Simulation summary

Formula  Symmetry  measured  Method  Remark  Result
Na$_{2}$Nb$_{2}$O$_{5}$F$_{2}$  I4$_{1}$md, #109  -  hybrid DFT (HSE06)  -  calculated minimum direct energy gap 4.90 eV
Cs$_{2}$Pb$_{2}$Sn$_{2}$O$_{7}$  P$\bar{3}$m1, #164  -  r²SCAN+rVV10  -  calculated minimum direct energy gap 3.37 eV
KLaSe$_{2}$  R$\bar{3}$m, #166  -  hybrid DFT (HSE06)  -  calculated minimum direct energy gap 3.41 eV
YAH (yttrium orthoaluminate)  -  -  DFT (r2SCAN)  -  calculated minimum direct energy gap 4.70 eV
GaTeI  Pnnm, #58  -  r²SCAN+D4  -  calculated minimum direct energy gap 1.89 eV
PbHSeBr  C2/m, #12  -  hybrid DFT (HSE06)  -  calculated minimum direct energy gap 2.45 eV
Cd6PdO8  Fm-3m  -  hybrid DFT (HSE06)  -  calculated minimum direct energy gap 1.51 eV; ρ 7.49 g/cm3; energy above the lowest-energy combination of other phases -16 meV/atom
ZrV$_{2}$O$_{6}$F$_{2}$  C2/m, #12  -  hybrid DFT (HSE06)  -  calculated minimum direct energy gap 4.21 eV
demicheleite-(Br) (bismuth sulfobromide)  Pnma, #62  BiSBr (Pnma): smallest direct gap = 2.03 eV (film, photothermal deflection spectroscopy)  r²SCAN+rVV10  -  calculated minimum direct energy gap 2.34 eV
LiSm3SiS7  P63  -  hybrid DFT (HSE06)  4f levels left out  calculated minimum direct energy gap 2.93 eV
Hg3SnF6  R-3  -  hybrid DFT (HSE06)  -  calculated minimum direct energy gap 3.31 eV
Mg$_{2}$TeO$_{4}$F$_{2}$  C2/m, #12  -  hybrid DFT (HSE06)  -  calculated minimum direct energy gap 3.67 eV
Cs$_{2}$SrMgBr$_{6}$  P$\bar{3}$m1, #164  -  hybrid DFT (HSE06)  -  calculated minimum direct energy gap 5.25 eV
CsGaSiO$_{4}$  Pna2$_{1}$, #33  -  hybrid DFT (HSE06)  -  calculated minimum direct energy gap 5.90 eV
TlGe2IBr4  I4/mcm  -  hybrid DFT (HSE06)  -  calculated minimum direct energy gap 2.27 eV
PdSeS  Pca2$_{1}$, #29  PdSeS (alloy, Pbca): band gap = 0.65 eV  hybrid DFT (HSE06)  -  calculated minimum direct energy gap 1.79 eV
WOSBr$_{6}$  C2, #5  -  hybrid DFT (HSE06)  -  calculated minimum direct energy gap 1.18 eV
defect chalcopyrite HgAl$_{2}$Se$_{4}$  I$\bar{4}$, #82  -  hybrid DFT (HSE06)  -  calculated minimum direct energy gap 2.41 eV
TlPbBiF$_{6}$  P3m1, #156  -  hybrid DFT (HSE06)  -  calculated minimum direct energy gap 4.76 eV
Cs$_{2}$Cd$_{2}$IBr$_{5}$  I422, #97  -  hybrid DFT (HSE06)  -  calculated minimum direct energy gap 1.72 eV; calculated E$_{g}$ (with SOC) 1.52 eV
Tl$_{2}$SrO$_{2}$  P$\bar{3}$m1, #164  -  hybrid DFT (HSE06)  -  calculated minimum direct energy gap 2.65 eV
Tl$_{2}$PO$_{3}$  Pbca, #61  -  hybrid DFT (HSE06)  -  calculated minimum direct energy gap 3.46 eV
RbTeO$_{2}$F  Cm, #8  -  hybrid DFT (HSE06)  -  calculated minimum direct energy gap 3.79 eV
BeB2C2  Pmc21  -  hybrid DFT (HSE06)  -  calculated minimum direct energy gap 1.91 eV